Computed values

[PBEsol] Mo3Pd (Pm-3n): lowest optical phonon at the zone centre (negative if imaginary) = 111.3 cm⁻¹
[SevenNet-0 (machine-learned potential)] Co3Fe2Pd2 (R3m): lowest optical phonon at the zone centre (negative if imaginary) = 30.58 cm⁻¹
[r2SCAN] BiO6Pb2Ru (Fm-3m): volume = 14.8 Å³/atom
[SevenNet-0 (machine-learned potential)] PbSnTe3Zn (I4mm) (remark: without LO-TO splitting): top optical phonon = 185 cm-1
[PBEsol] SrMg5Se6 (C2/m): volume = 21.8 Å³/atom
[AM05] UMn2Ge2 (I4/mmm), +3.6% biaxial strain in the (001) plane: net moment = 1.07 μB/atom; vs experimental value: UMn2Ge2 (I4/mmm): net moment 1.2 μB/atom (roughly, at a low temperature, by pulsed-field magnetisation, on a single crystal)
[HSE06] AsLiSSe (Cm): calculated smallest direct gap = 0.963 eV, median energy of the optical transitions = 1.707 eV
[HSE06+D3(BJ)] C2H4N2S2 (P21/c), at 1 GPa: lowest optical phonon at the zone centre (negative if imaginary) = 68.42 cm⁻¹
[r2SCAN] V3Al (P63/mmc): volume = 13.9 Å³/atom
[PET-OMat-S+D3(BJ) (machine-learned potential)] C8H8Br4 (P21/c), at 2 GPa: volume = 11.6 Å³/atom; vs experimental value: C8H8Br4 (P21/c) at ambient pressure: volume 13.40 Å³/atom (173 K, diffraction)
[r2SCAN] Al2FeRh (P4/mmm), on the lattice of FeCoAl2: density of states within about 0.2 eV of the Fermi level = 0.566 states/eV per atom, mean Fermi velocity = 3.692 10⁵ m/s, spin polarisation near the Fermi level = -56.44 %, largest spin moment on one atom = 0.328 μB
[r2SCAN] Au2NiSn (P4/mmm): bulk modulus = 140 GPa
[HSE06+BSE] BiN9 (R-3): binding energy of the lowest direct exciton = 1.384 eV, energy of the lowest bright exciton = 3.083 eV
[HSE06] CCe2N2O2 (P-3m1), on the lattice of Sm2CN2O2: net moment = 0.29 μB/atom
[PBEsol] HgGe2SnTe4 (Cmmm): volume = 27.3 Å³/atom
[HSE06] InMg5Ni (P4/mmm), +1.5% biaxial strain in the (001) plane: density of states within about 0.2 eV of the Fermi level = 0.291 states/eV per atom
[r2SCAN] Cu2ZnSiSSe3 (Cm), Cm order with 67% unlike pairs: volume = 20.3 Å³/atom
[r2SCAN] S6Sn2Ta (R-3): calculated band gap = 0.00 eV
[r2SCAN] Al2O7Si2 (P21/c): mean electron mass = 0.43 m_e
[r2SCAN] ordered ZrIrSi0.75Ge0.25 (Pm), -1.5% uniaxial strain along [100]: longest distance from Ge to its first shell of neighbours = 2.831 Å, mean transverse strain = 0.423 %
[r2SCAN+D3(BJ)] Ge2H4O2SSe (Pc), at 1 GPa: mean electron mass = 0.81 m_e
[PBEsol] BaLa2S5Zn (I4/mcm): energy of formation = -1.93 eV/atom
[AK13] S6SnZr2 (P-3m1): hole mass (harmonic mean over directions) = 1.536 m_e
[PBE0] nickel tantalate (NiTa2O6) (P-421m) (remark: doubtful: it includes the strain energy of another functional's geometry): energy relative to the P42/mnm order = 21.37 meV/atom